[PBE+U] V3GeO8 in No. 5: theoretical band gap on the k-point mesh, which may exceed the true gap (0 if below 0.1 eV) = 0.66 eV
[LDA] orthorhombic SiS2 in Ibam (remark: doubtful: it relaxed to a cell whose proportions differ from the given one's by over 8%; without LO-TO splitting): top zone-centre optical mode = 619 cm⁻¹; vs experiment: highest zone-centre phonon = 630 cm⁻¹ (bulk chain structure of edge-sharing tetrahedra, Raman)
[PBEsol] rock-salt HfC in Fm-3m: electronic DOS in a window of about ±0.2 eV centered on the Fermi energy = 0.144 states/eV per atom, VRH shear modulus G = 191.6 GPa, Young's modulus (Voigt–Reuss–Hill average) = 459.6 GPa, C11 = 553.4 GPa, C12 = 105.2 GPa, C44 = 172.6 GPa; vs experiment: shear modulus = 193 GPa (B1 NaCl), Young's modulus = 480 GPa (ceramic), C11 = 500 GPa, C12 = 114 GPa (B1 NaCl, 298 K), C44 = 180 GPa (B1 NaCl, 298 K)
[LDA] MoW2TaSe8 in No. 25, -1% biaxial strain in the (010) plane: theoretical band gap = 0.00 eV